formula  symmetry  system  method  remark  result  experiment
YCoNi3Sn6  Cm  -1% biaxial strain in the (001) plane  r²SCAN  -  N(E) within ~0.4 eV of EF 0.533 states/eV per atom; E_strained − E_unstrained 1.117 meV/atom; mean in-plane stress (negative in compression) -0.938 GPa  -
LiNi5  R32  spins ferromagnetic  TM  -  N(E) within ~0.4 eV of EF 1.214 states/eV per atom; spin polarization near EF -62.80 %; maximum site-projected spin moment 0.624 μB  -
Cs2RuF6  P-3m1  -  r²SCAN  without LO-TO splitting  highest Γ-point phonon frequency 583 cm^-1  -
Rh5Pd  P-3m1  -  N12  -  N(E) within ~0.2 eV of EF 1.486 states/eV per atom  -
Al6Se5S  P3m1  at 1.5 GPa  PBEsol+D3(BJ)  -  computed minimum vertical band gap 2.091 eV  -
Mn6C2O  P4_2/mnm  -  HSE12  -  magnetic moment per atom 2.40 μ_B/atom  -
CdO  P4_2/mmc  -  MS0  -  N(E) within ~0.2 eV of EF 0.100 states/eV per atom  -
CoPt7  Fm-3m  -  PBEsol+SOC  -  magnetic moment per atom 0.40 μ_B/atom  -
BaPdIrSi2  I-4m2  -  SCAN  -  N(E) within ~0.2 eV of EF 0.513 states/eV per atom  -
SrAg3  R-3m  -  PET-OMat-S (machine-learned potential)  -  minimum optical phonon frequency ω_min at the Γ point (imaginary modes negative) 38.04 cm^-1  -
CaIrO3-type Al2O3  Cmcm  at 6 GPa  r²SCAN  -  hole effective mass (harmonic mean over directions) 1.070 m_0  -
La2ScAlO6  I4/m  -  MACE-MPA-0 (machine-learned potential)  -  volume 12.2 A^3/atom  -
La2Pd4Al3Si  P-4m2  -  optB86b-vdW  -  computed bandgap 0.00 eV  -
CrB-type VB  -  uniaxial strain ε = -2.25% along [100]  r²SCAN  -  volume 8.9 A^3/atom  unstrained VB (Cmcm): volume 9.16 Å³/atom (295 K, diffraction)
AgNaIn2Te4  I-42m  -  r²SCAN  -  ΔEf -0.53 eV per atom  -
MnFeNi6  P4/mmm  -  r²SCAN  -  magnetic moment per atom 1.32 μ_B/atom  -